rutile hafnia by GGA-PBEsol -> heat of formation -3.7 eV atom⁻¹; vs experimental value: HfO2 (phase not stated): formation enthalpy = -1140 kJ/mol (298 K)
Cs2LiSbI6 (Fm-3m) by DFT-LDA -> heat of formation -1.6 eV atom⁻¹
CoRuNi2Ge4 (Pm) by r²SCAN (remark: doubtful: it includes the strain energy of another functional's geometry) -> heat of formation -0.2 eV atom⁻¹
InGaAl4N6 (P3m1) by GGA-PBEsol -> heat of formation -1.1 eV atom⁻¹
GeBi4Te7 (P-3m1) by DFT-LDA (remark: doubtful: it includes the strain energy of another functional's geometry) -> heat of formation -0.2 eV atom⁻¹; vs experimental value: formation enthalpy = -231.7 kJ/mol, or -0.2001 eV/atom (powder, 298 K, EMF of concentration cells)
TiTaW (Imma) by GGA-PBE (remark: doubtful: it includes the strain energy of another functional's geometry) -> heat of formation 0.0 eV atom⁻¹
Ga3AlPAs3 (Cm) by WC -> heat of formation -0.4 eV atom⁻¹
tetragonal Cu2Mn2AsP (P4mm, no. 99) by GGA-PBEsol (remark: not the ground state) -> heat of formation -0.1 eV atom⁻¹
trigonal SnMoS2Se2 (P3m1, no. 156) by r2SCAN+rVV10 (remark: doubtful: it includes the strain energy of another functional's geometry) -> heat of formation -0.5 eV atom⁻¹
rhombohedral Ca3LaTa3O12 (R3m, no. 160) by SevenNet-0 (machine-learned potential) -> heat of formation -3.1 eV atom⁻¹
hexagonal La3Pt (P63/mmc, no. 194) by r²SCAN (remark: doubtful: it includes the strain energy of another functional's geometry) -> heat of formation -0.5 eV atom⁻¹
tetragonal Nd2ZnTiO6 (P4/mmm, no. 123) by GGA-PBEsol -> heat of formation -2.8 eV atom⁻¹